Calculated properties

- Li₆LaAs₃ (P31m): HSE06 hybrid DFT calculated minimum direct band gap 1.65 eV, calculated band gap with SOC 1.09 eV
- FeO (P4₂/mmc): r2SCANh calculated minimum direct band gap 1.06 eV, crystallographic density Dx 5.02 g/cm^3, energy relative to the most stable decomposition products 104 meV/atom [experiment: FeO (wustite, Fm-3m): density = 5.956 g/cm³ (X-ray density from cell volume, diffraction)]
- Ba₂LaTc₂O₆N (I4/mmm): HSE06 hybrid DFT calculated minimum direct band gap 2.22 eV
- LiInS (P4/nmm): HSE06 hybrid DFT calculated minimum direct band gap 1.62 eV
- α-quartz GeO₂: r2SCAN+rVV10 calculated minimum direct band gap 4.24 eV [experiment: band gap = 6.6 eV (hexagonal, quartz type)]
- CaMgMnP₂ (P3m1): HSE06 hybrid DFT calculated minimum direct band gap 1.72 eV
- AgZn₂InSe₄ (P3m1): HSEsol calculated minimum direct band gap 1.40 eV, crystallographic density Dx 5.99 g/cm^3, energy relative to the most stable decomposition products 46 meV/atom
- FeMoF₆ (Imma): r2SCAN+U calculated minimum direct band gap 1.24 eV
- Al₂TiS₄ (P4̄m2): HSE06+D3 calculated minimum direct band gap 0.88 eV, crystallographic density Dx 3.10 g/cm^3
- Cu₃Mg₄Fe₃Sb₂O₁₅ (P6̄2m): r2SCAN+U calculated minimum direct band gap 0.81 eV
- MgBe8C3N2 (P-3m1): HSE06 hybrid DFT calculated minimum direct band gap 4.69 eV
- VO2 (Cmcm): r2SCAN+U calculated minimum direct band gap 0.98 eV
- infinite-layer SrCuO₂: r2SCAN+U calculated minimum direct band gap 1.34 eV [experiment: SrCuO2 (Cmcm): band gap = 1.42 eV (single crystal, 300 K, polarized absorption)]
- Pb₂TiO₆ (P4₂/mnm): r2SCAN+U+rVV10 calculated minimum direct band gap 1.35 eV
- V4O5 (I4/m): HSE06 hybrid DFT calculated minimum direct band gap 1.69 eV, crystallographic density Dx 5.24 g/cm^3, energy relative to the most stable decomposition products 15 meV/atom
- Ge₃As₂Se₆ (R3̄m): r2SCAN+D4 calculated minimum direct band gap 0.44 eV
- murdochite (PbCu₆O₈): r2SCAN+U+rVV10 calculated minimum direct band gap 0.92 eV
- Be5SiB2C (I-4m2): HSE06 hybrid DFT calculated minimum direct band gap 1.47 eV
- Sc2TiSnO6 (P21/m): r2SCAN+rVV10 calculated minimum direct band gap 1.92 eV
- ThFeC₂ (Cc): r2SCAN meta-GGA calculated minimum direct band gap 0.36 eV
- rutile CoF₂: HSE06 hybrid DFT calculated minimum direct band gap 5.05 eV, crystallographic density Dx 4.54 g/cm^3 [experiment: density = 4.46 g/cm³ (298 K)]
- Ag₂HfGeO₅ (Pnma): r2SCAN meta-GGA calculated minimum direct band gap 2.17 eV
- AlSi3C3N (P3m1): HSE06 hybrid DFT calculated minimum direct band gap 4.58 eV
- Bi₂Mg₈Te₅ (C2): HSE06 hybrid DFT calculated minimum direct band gap 2.23 eV